Computed values

In5GaAs6 (space group No. 115) was studied in DFT-r2SCAN, where its volume equals 27.5 Å³/atom.
Within DFT-PBEsol, GeSn2N4 (space group P21/m) is found to have a volume of 15.7 Å³/atom.
ordered VS1.5Se0.5 (space group No. 156) was studied in DFT-PBE, where its magnetic moment equals 0.14 μB/atom.
Y2PCl3 (space group No. 123) (+1.5% biaxial strain in the (100) plane) was studied in DFT-PBE, where its theoretical band gap equals 0.00 eV.
Within PBE+D3(BJ), MgSnN2 (magnesium tin nitride) (space group No. 160) is found to have a formation energy of -0.36 eV/atom.
alpha-PbO2-type germania (space group No. 60) was studied in revPBE+D3, where its volume equals 9.7 Å³/atom. In experiments on GeO2 (P42/mnm), the volume is 9.20 Å³/atom (diffraction).
Al2TaNbN4O2 (space group P1) (+2% biaxial strain in the (001) plane) was studied in DFT-PBE, where its electron effective mass equals 2.58 m_e.
Within PW91, Nb (space group Im-3m) (at 9 GPa) is found to have a density of states within about 0.2 eV of the Fermi level of 1.432 states/eV per atom, a mean Fermi velocity of 5.884 10⁵ m/s, a Drude plasma energy (mean over directions) of 9.837 eV and a resistivity times mean free path, ρλ (mean over directions) of 3.688 10⁻¹⁶ Ω m². Experiment gives Nb (Im-3m) at ambient pressure a plasma energy of 7.21 eV (from infrared Drude fit, optical) and a product of resistivity and mean free path of 3.7 10⁻¹⁶ Ω m² (the empirical constant of Goodman and Kuhn).
cubic SrZrO3 (space group Pm-3m) (at 7.5 GPa) was studied in WC (remark: doubtful), where its hole mass (harmonic mean over directions) equals 1.230 m_e.
Within PET-OMat-S (machine-learned potential), CdMnZnS3 (space group No. 44) (remark: not the ground state) is found to have a bulk modulus of 60 GPa.
Pd4Se (space group No. 114) (+1% uniaxial strain along [001]) was studied in DFT-r2SCAN, where its mean transverse strain equals -0.404 %.
Ge5SiN8 (space group I-4) (-1% biaxial strain in the (001) plane) was studied in DFT-r2SCAN, where its strain normal to the (001) plane equals 1.084 %.
Within PBE+D3(BJ), InGaBiCl (space group No. 186) is found to have a volume of 31.6 Å³/atom.
Sr2ZrTiO6 (space group Amm2) (started as Amm2) was studied in DFT (LDA) (remark: doubtful: it includes the strain energy of another functional's geometry), where its formation energy equals -3.59 eV/atom.
FeCdIn8 (space group C222) was studied in DFT-PBEsol, where its magnetic moment equals 0.17 μB/atom.
PdTe2 (space group P-3m1) (-1% uniaxial strain along [1-100]) was studied in DFT-r2SCAN, where its volume equals 25.0 Å³/atom. Measurements on unstrained PdTe2 (P-3m1) find a volume of 23.90 Å³/atom (113 K, diffraction).
Within vdW-DF-cx, TaPtSe4 (space group No. 10) (on the lattice of VPtSe4) is found to have a density of states within about 0.2 eV of the Fermi level of 0.574 states/eV per atom.
PbZnTe2 (space group No. 115) was studied in DFT-PBEsol, where its lowest optical phonon at the zone centre (negative if imaginary) equals 30.15 cm⁻¹.
WS3 (space group P4/ncc) was studied in PW91, where its theoretical smallest direct gap equals 0.935 eV.
Within DFT-PBEsol, PbZrO3 (space group Pnma) (remark: doubtful: it includes the strain energy of another functional's geometry) is found to have an energy relative to the Pm-3m structure of -39.06 meV/atom.
orthorhombic SiS2 (space group Ibam) (+0.8% biaxial strain in the (001) plane) was studied in PBE+D3(BJ), where its static dielectric constant equals 5.4.
Within rigid-ion Morse (force field), Li2SiO3 (space group Cmc21) is found to have a volume of 10.0 Å³/atom. Experimentally, Li2SiO3 (Cmc21) has a volume of 9.83 Å³/atom (298 K, diffraction).
Y3ScGa2N6 (space group No. 47) was studied in PET-MAD-S 1.6 (machine-learned potential), where its lowest optical phonon at the zone centre (negative if imaginary) equals -246.1 cm⁻¹.
K3Sb (potassium antimonide) (space group No. 194) was studied in DFT-PBEsol, where its theoretical smallest direct gap equals 0.477 eV. Experimentally, K3Sb (P63/mmc) has a band gap of 1.1 eV (hexagonal, Na3As type, n-type).